Calculations on CuCsS$_6$ in P$\bar{1}$ with HSE06 yield a theoretical band gap of 2.30 eV. Experiment gives CuCsS6 (P-1) a band gap of 2.2 eV.

Calculations on P-phase sodium niobium oxide (on the r2SCAN structure) with HSE06 yield a theoretical band gap of 3.85 eV. Measurements on it find a band gap of 3.4 eV (approximate typical value).

With MS2, we obtain for spinel cadmium chromite in Fd$\bar{3}$m a theoretical band gap of 2.03 eV.

With HSEsol, we obtain for shcherbinaite (vanadia) a theoretical band gap of 3.59 eV. When it is measured, the optical gap is 2.38 eV (orthorhombic layered (Pmmn), optical reflectance).

Calculations on VRu$_2$Ge in Fm$\bar{3}$m with PBE0 yield a theoretical band gap of 0.58 eV.

Calculations on Li2SiO3 in Cmc21 (on the r2SCAN structure) with DD-r²SCANH yield a theoretical band gap of 9.62 eV.

Calculations on marcasite-type OsAs$_2$ with optB86b-vdW yield a theoretical band gap of 0.60 eV. In experiments on it, the optical gap is 0.9 eV (298 K, diffuse reflectance).

Calculations on AgSbO3 in Fd-3m with B3LYP yield a theoretical band gap of 2.18 eV. Measurements on it find an optical gap of 2.3 eV (at room temperature, by spectroscopic ellipsometry, on a polished pressed pellet).

With LC-ωPBE, we obtain for PbCuAsS3 in Pmn21 (on the r2SCAN structure) a theoretical band gap of 6.03 eV. Measurements on it find a band gap of 1.33 eV (295 K).

With B3LYP, we obtain for lanthanum copper oxysulfide in P4/nmm a theoretical band gap of 3.21 eV. When it is measured, the band gap is 3.14 eV (tetragonal layered LaCuOS-type, powder, optical absorption edge).

Calculations on Sn$_2$ZnNa$_2$S$_6$ in Fdd2 (on the r2SCAN+rVV10 structure) with PBE0 yield a theoretical band gap of 3.52 eV. Measurements on it find a band gap of 2.71 eV (orthorhombic).

With r²SCAN0, we obtain for lithium gallium sulfide in Pna2$_1$ a theoretical band gap of 5.35 eV. In the lab, it shows an optical gap of 4.02 eV (at 80 K, from a Tauc plot of absorption, on a single crystal).

With G0W0 from r²SCAN, we obtain for cadmium tetraphosphide in P2$_1$/c (on the r2SCAN structure) a theoretical band gap of 1.11 eV. In the lab, it shows a band gap of 1.0 eV (monoclinic).

With G0W0 from PBE, we obtain for AuTeI in P21/c (on the r2SCAN+rVV10 structure) a theoretical band gap of 1.40 eV. In the lab, it shows an optical gap of 0.9 eV (approximate value, spectral reflectance).

With r²SCANh, we obtain for STGS in P321 a theoretical band gap of 5.65 eV.

With HSE06, we obtain for SnMgSrSe$_4$ in Fdd2 (on the r2SCAN+rVV10 structure) a theoretical band gap of 2.84 eV. In the lab, SnMgSrSe4 (orthorhombic) shows a band gap of 1.8 eV.